* PtNiCuAl3 in R3m, Zn_Al (next to 3 Al, 3 Cu, 3 Ni and 1 Pt), 1 in 12: r2SCAN+SOC (remark: doubtful: it includes the strain energy of another functional's geometry) substitution energy 0.71 eV
* Sb2STe2, two-dimensional (2D) nanosheet: rSCAN (remark: doubtful) electron affinity 4.95 eV
* GeSiN2O in Cm, Al substituting for Si, 25% Al: PBE+D3(BJ) calculated widest gap near the Fermi level 3.080 eV, calculated gap between filled and empty levels 0.000 eV
* In2GaAlN4 in Pm, neutral V_Al, 32-atom cell: DFT-PBE mean outward shift of the defect site's first shell of neighbours 0.331 Å, largest shift of a host atom 0.401 Å
* ordered Si0.5Ge0.5(100) surface in Pmma, 4.0 Å film, hydrogen-capped: HSE06@PBE ionization potential 5.43 eV
* TaPtAl2(010) surface in Pmc21, 17.0 Å film: DFT-r2SCAN (remark: doubtful: it includes the strain energy of another functional's geometry) surface energy 2.39 J/m²
* B20 CoSi in P213, Au substituting for Co, 1 in 16: DFT-PBE substitution energy 2.81 eV
* MnP-type WP in Pnma, (001) surface, 6.3 Å film: DFT-PBE density of states within about 0.2 eV of the Fermi level 0.831 states/eV per atom
* Sn3SiGe4 in P3m1, neutral Sn-on-Si antisite, 32-atom cell, from the pure elements: SevenNet-l3i5 (machine-learned potential) formation energy -0.12 eV
* MnVC2 in P-6m2, (11-20) surface, 8.0 Å film: DFT-PBEsol (remark: doubtful) surface energy 3.36 J/m²
* beryllium aluminum oxide in P21/m: DFT (LDA) volume 10.0 Å³ per atom [experiment: BeAl2O4 (Pnma): volume = 8.14 Å³/atom (diffraction)]
* PtNiGe2(100) surface in Pmn21, 7.2 Å film: rev-vdW-DF2 (remark: doubtful: it includes the strain energy of another functional's geometry) surface energy 1.50 J/m²